| crystal | symmetry | case | theory | remark | ω_max(Γ) [1/cm] | experimental value |
|---|---|---|---|---|---|---|
| Na₃PO₄ | I4̄2m | on the lattice of Na3VO4 | DFT-LDA | without LO-TO splitting | 956 | - |
| ordered Zn₀.₅Hg₀.₅Se₀.₅Te₀.₅ | P3m1 | - | DFT (PBEsol) | without LO-TO splitting | 204 | - |
| Pt₂NCl | P4̄m2 | +1.6% biaxial strain in the (001) plane, other dimensions held | DFT (PBEsol) | without LO-TO splitting | 714 | - |
| KBr | Pm-3m | at 4 GPa | DFT (PBEsol) | without LO-TO splitting | 134 | KBr (Fm-3m): highest zone-centre phonon 115 cm⁻¹ (film, far-infrared transmission) |
| Zn2SeTe | P3m1 | - | DFT-LDA | without LO-TO splitting | 228 | - |
| AlGa₂N₃ | P3m1 | +3% biaxial strain in the (0001) plane | PET-MAD-S 1.6 (machine-learned potential) | without LO-TO splitting | 748 | - |
| zinc-blende Sn₀.₅Ge₀.₅ | - | - | MACE-MPA-0 (machine-learned potential) | without LO-TO splitting | 193 | - |
| InTe | I4/mcm | - | SevenNet-l3i5 (machine-learned potential) | without LO-TO splitting | 163 | - |